DFT results

At the GGA-PBEsol level, Ag2GeS3 [Cc] shows a volume of 21.6 Å3/atom. As measured, Ag2GeS3 (Cmc21) has a volume of 22.06 Å³/atom (diffraction).
According to GGA-PBEsol, Mn3Pt [Pm-3m] (spins 120° order) has a volume of 12.4 Å3/atom.
According to GGA-PBEsol, SrScAgSSe2 [Cmcm] has a volume of 22.1 Å3/atom.
At the GGA-PBEsol level, Gd2SbO2 [I4/mmm] shows a volume of 19.6 Å3/atom.
According to rVV10, C5H10N2Te2 [C2/c] (at 2 GPa) has a volume of 9.7 Å3/atom.
At the r²SCAN level, MgMn2HgSTe3 [Pm] (remark: not the ground state) shows a volume of 30.7 Å3/atom.
According to r²SCAN+D3(BJ), Sb2S2Se [R3m] has a volume of 25.0 Å3/atom.
According to SOGGA, Ir6CoNi [C2/m] (spins parallel) has a volume of 13.1 Å3/atom.